Calculated properties

We ran r2SCAN on CuNi2(HPO4)2(OH)2 in P21/c and found that its mean atomic volume is 9.4 A^3/atom. When delta-TaN in Fm-3m is calculated with PBE, the mean atomic volume is 10.8 A^3/atom. Experiment gives TaN (P6/mmm) a volume of 11.28 Å³/atom (diffraction). When cesium titanium iodide in Fm-3m, cubic is calculated with r2SCAN+rVV10, the mean atomic volume is 41.4 A^3/atom. When CsPbPS4 in Pnma is calculated with r2SCAN, the mean atomic volume is 28.9 A^3/atom. When it is measured, the volume is 28.09 Å³/atom (293 K, diffraction). When FeCoSi in No. 164 is calculated with PBE, the mean atomic volume is 11.0 A^3/atom. We ran r2SCAN on LuMnCo in No. 74 and found that its mean atomic volume is 16.1 A^3/atom. When Sr$_4$TeS$_3$ in No. 166 is calculated with r2SCAN+rVV10, the mean atomic volume is 29.5 A^3/atom. When Li$_3$Mn$_2$NiAs$_3$ in No. 129 is calculated with r2SCAN, the mean atomic volume is 16.5 A^3/atom. We ran r2SCAN+rVV10 on KAgSe in No. 187 and found that its mean atomic volume is 26.9 A^3/atom. In the lab, KAgSe (P4/nmm) shows a volume of 25.84 Å³/atom (diffraction). We ran r2SCAN+rVV10 on Ca$_3$Bi$_6$Te$_2$Cl$_8$ in No. 164 (spin-unpolarized) and found that its mean atomic volume is 31.4 A^3/atom. We ran PBE on KMnCr$_2$Te$_3$ in No. 6 and found that its mean atomic volume is 25.2 A^3/atom. When Y$_6$Ni$_3$Zn in No. 148 (spin-unpolarized) is calculated with r2SCAN+rVV10, the mean atomic volume is 23.3 A^3/atom. When Mg$_2$MnP$_2$ in No. 43 is calculated with r2SCAN, the mean atomic volume is 20.9 A^3/atom. When CeCoNi$_4$ in No. 65 is calculated with r2SCAN, the mean atomic volume is 13.5 A^3/atom. When Zn2FeO3 in Cmc21 is calculated with r2SCAN+U, the mean atomic volume is 12.1 A^3/atom. When La2RuSbSe in P4/nmm is calculated with PBE, the mean atomic volume is 26.7 A^3/atom. We ran r2SCAN on SrNbO3 in Fd-3m and found that its mean atomic volume is 14.8 A^3/atom. Measurements on SrNbO3 (Pnma) find a volume of 13.07 Å³/atom (diffraction). We ran r2SCANh on Cd2AlPN4 in I-4 and found that its mean atomic volume is 11.9 A^3/atom. When Na$_3$PtH$_5$ in No. 44 is calculated with r2SCAN, the mean atomic volume is 14.0 A^3/atom. We ran HSE06 on monoclinic Li4ZnIrO6 in C2, #5 and found that its mean atomic volume is 9.1 A^3/atom. We ran r2SCAN on KAcF$_4$ in No. 123 and found that its mean atomic volume is 18.3 A^3/atom. When ZrMoPd$_6$ in No. 123 is calculated with r2SCAN, the mean atomic volume is 15.5 A^3/atom. When hexagonal antiperovskite Ba$_3$SbN is calculated with r2SCAN+rVV10, the mean atomic volume is 32.5 A^3/atom. We ran HSEsol on Mg$_3$Hg$_2$Se$_5$ in No. 119 and found that its mean atomic volume is 26.9 A^3/atom. When RbBe$_2$F$_5$ in No. 5 is calculated with r2SCAN, the mean atomic volume is 14.0 A^3/atom. Experimentally, RbBe2F5 (P1) has a volume of 14.31 Å³/atom (diffraction). We ran r2SCAN+U on MnFeO3(OH) in Pc and found that its mean atomic volume is 8.7 A^3/atom. We ran r2SCAN on Cr$_3$Ir in No. 194 (spin-unpolarized) and found that its mean atomic volume is 12.2 A^3/atom. Measurements on Cr3Ir (Pm-3n) find a volume of 12.71 Å³/atom (diffraction). When KFe2Te3 in P21/m is calculated with r2SCAN, the mean atomic volume is 31.9 A^3/atom. When antiperovskite SrPt$_3$P is calculated with r2SCAN, the mean atomic volume is 18.4 A^3/atom. We ran r2SCAN on NiAs-type magnesium sulphide and found that its mean atomic volume is 18.4 A^3/atom. In the lab, MgS (Fm-3m) shows a volume of 17.61 Å³/atom (diffraction). When KMnCl$_4$ in No. 14 is calculated with r2SCAN+U+rVV10, the mean atomic volume is 26.4 A^3/atom. When ScPd$_2$CuAu$_6$ in No. 65 is calculated with r2SCAN, the mean atomic volume is 16.6 A^3/atom.